- LuVOs (Imma): r2SCAN cell volume per atom 17.2 Å^3/atom
- TiSe₃ (P2₁/m, no. 11): r2SCAN+D4 cell volume per atom 22.0 Å^3/atom
- CsNi2Se3 (R-3m): r2SCAN+rVV10 cell volume per atom 24.9 Å^3/atom
- CaTeO₃ (Pnma, no. 62): HSE06 cell volume per atom 15.2 Å^3/atom; vs measured: CaTeO3 (P-1): volume = 16.45 Å³/atom (275 K, diffraction)
- Y₄C₂SeI₂ (P3̄m1, no. 164): r2SCAN+rVV10 cell volume per atom 23.8 Å^3/atom
- BaSbF₅ (Pbcm, no. 57): r2SCAN cell volume per atom 17.6 Å^3/atom; vs measured: volume = 17.44 Å³/atom (diffraction)
- RbCr3As3 (P21/m), no spin: r2SCAN cell volume per atom 22.4 Å^3/atom
- SnHgBi₂F₅ (P1̄, no. 2): r2SCAN cell volume per atom 20.5 Å^3/atom
- PtMn₃Ti₂C (P4/mmm, no. 123): r2SCAN cell volume per atom 13.5 Å^3/atom
- KCdSb (P63/mmc): r2SCAN cell volume per atom 34.6 Å^3/atom
- Ti2OsRh (Fm-3m): PBEsol cell volume per atom 14.4 Å^3/atom
- IBrCl₂ (P1̄, no. 2): rev-vdW-DF2 cell volume per atom 31.8 Å^3/atom